Computed values

LiFePt2 (P4/mmm), neutral Fe vacancy, Fe-rich by r2SCAN => defect formation energy 1.42 eV
Cd2Nb2O7 (I-42d), (101) surface by r2SCAN (remark: may be polar) => surface energy 1.11 J/m²
Fe₃N (triiron nitride) (#20) by r2SCAN => largest atomic moment 2.55 μB, magnetisation 0.00 T, size of the spin polarisation at Fermi level 0.00 %, lead of parallel spins over the best other order -28 meV per magnetic atom [experiment: Fe3N (P6322): ordered moment = 2.2 μB (powder, for Fe, 4.2 K, time-of-flight neutron diffraction); Fe3N (ε, P6322): saturation magnetisation = 1.407 T (298 K)]
Pr4NiSb4 (P-43m) by r2SCAN => shear modulus 36 GPa, Young's modulus 91 GPa
LuYO2(O2) (Cm) by HSE06 => computed band gap 5.85 eV
NaPb₁₄GdTe₂₄ (#1) by r²SCANh => largest atomic moment 7.09 μB, magnetisation 0.06 T
HfCoAs (#62) by r2SCAN => shear modulus 101 GPa, Young's modulus 258 GPa
K₂CdTe₂ (#72) by a fit to the RPA's screening (on r²SCAN's bands) => inverse range of the screening 1.10 Å⁻¹
Fe3Ni5Al (Cmmm) by r2SCAN => largest atomic moment 3.00 μB, magnetisation 1.32 T, size of the spin polarisation at Fermi level 52 %, lead of parallel spins over the best other order 40 meV per magnetic atom
OsSi₂P₄ (#7) by r2SCAN => energy of formation -0.40 eV per atom
TiMoC2 (P63/mmc), (10-12) surface by r2SCAN => surface energy 2.91 J/m²
Ba3SrTe2Se2 (R-3m) by r²SCAN+rVV10 => volume 37.9 Å³ per atom